First-principles data

strontium orthovanadate (#166), +1.2% uniaxial strain along [0001] by MACE-MPA-0 (machine-learned potential) => cell volume per atom 14.7 Å³ per atom; vs experiment: unstrained Sr3V2O8 (R-3m): volume = 14.10 Å³/atom (diffraction)
Ni12AsP2 (#6) by DFT-PBE => cell volume per atom 11.4 Å³ per atom
sodium metaniobate (#160) by DFT-PBE => cell volume per atom 12.7 Å³ per atom; vs experiment: NaNbO3 (Pbcm): volume = 11.92 Å³/atom (diffraction)
W7Mo (C2/m), +1.5% biaxial strain in the (001) plane by GFN1-xTB (tight binding) => cell volume per atom 17.6 Å³ per atom
Ag2CuSn (#156) by DFT-PBE => cell volume per atom 18.7 Å³ per atom
Zn2SSe (#156), +2.4% biaxial strain in the (0001) plane by PET-OMAD-S (machine-learned potential) => cell volume per atom 21.5 Å³ per atom
niobium(III) nitride (#186) by optB86b-vdW => cell volume per atom 13.3 Å³ per atom; vs experiment: NbN (Fm-3m): volume = 10.57 Å³/atom (diffraction)
CoRhNiAl3 (P3m1) by SevenNet-0 (machine-learned potential) => cell volume per atom 12.5 Å³ per atom
HFeO2 (C2/c) by DFT-PBEsol => cell volume per atom 8.6 Å³ per atom; vs experiment: HFeO2 (Cmc21): volume = 9.31 Å³/atom (diffraction)
InGaAlN3 (#8), Cm order with 57% unlike pairs by MACE-MPA-0 (machine-learned potential) => cell volume per atom 12.5 Å³ per atom
Rb2TaNbO6 (#225) by DFT (r2SCAN) => cell volume per atom 13.2 Å³ per atom
BaI2 (P-62m) by PBE+D3(BJ) => cell volume per atom 41.0 Å³ per atom; vs experiment: BaI2 (Pnma): volume = 42.18 Å³/atom (diffraction)
PbSi3C4 (#25) by r2SCAN+D3(BJ) => cell volume per atom 11.8 Å³ per atom
Al5P3Sb2 (#160) by DFT-PBE => cell volume per atom 24.3 Å³ per atom
CdSnPAs (#160) by PBE+D3(BJ) => cell volume per atom 27.3 Å³ per atom
rutile niobium(IV) oxide (#136), at 12 GPa by DFT (r2SCAN) => cell volume per atom 11.3 Å³ per atom; vs experiment: NbO2 (I41/a) at ambient pressure: volume = 11.72 Å³/atom (diffraction)
PtPdSi2 (#31) by SevenNet-0 (machine-learned potential) => cell volume per atom 15.2 Å³ per atom
LiAgP2S6 (C2) by DFT-PBEsol => cell volume per atom 20.2 Å³ per atom
cubic perovskite lanthanum aluminium oxide by DFT (LDA) => cell volume per atom 10.5 Å³ per atom; vs experiment: volume = 11.08 Å³/atom (diffraction)
Y2Ni3P5 (#72) by DFT-PBE => cell volume per atom 15.1 Å³ per atom
FeB-type HfSi (Pnma), +1% uniaxial strain along [100] by DFT-PBEsol => cell volume per atom 16.7 Å³ per atom; vs experiment: unstrained HfSi (Pnma): volume = 16.97 Å³/atom (diffraction)
AuCo4In3 (#187), at 2.5 GPa by DFT-PBEsol => cell volume per atom 15.9 Å³ per atom
Sn3SiO8 (#148), +1% uniaxial strain along [11-20] by MACE-MPA-0 (machine-learned potential) => cell volume per atom 10.4 Å³ per atom
In2TeS (Fmmm) by DFT (r2SCAN) => cell volume per atom 30.2 Å³ per atom
CdSnSeTe (#156) by DFT-PBEsol => cell volume per atom 32.5 Å³ per atom
Ba3SnTi2O9 (#65) by MACE-MPA-0+D3(BJ) (machine-learned potential) => cell volume per atom 13.3 Å³ per atom
HgInGaTe4 (Aem2) by PET-MAD-S 1.6+D3(BJ) (machine-learned potential) => cell volume per atom 33.2 Å³ per atom
wurtzite gallium(III) antimonide by DFT-PBEsol => cell volume per atom 28.6 Å³ per atom
Cd2MgSSe2 (#119) by DFT (r2SCAN) => cell volume per atom 26.8 Å³ per atom
B2NP (#160), +2.4% uniaxial strain along [0001] by GFN1-xTB (tight binding) => cell volume per atom 9.1 Å³ per atom
GaAlNP (#156) by PET-OMat-S+D3(BJ) (machine-learned potential) => cell volume per atom 14.9 Å³ per atom
Zr4Co7Ge6 (Im-3m), -0.8% biaxial strain in the (001) plane by DFT-PBEsol => cell volume per atom 13.7 Å³ per atom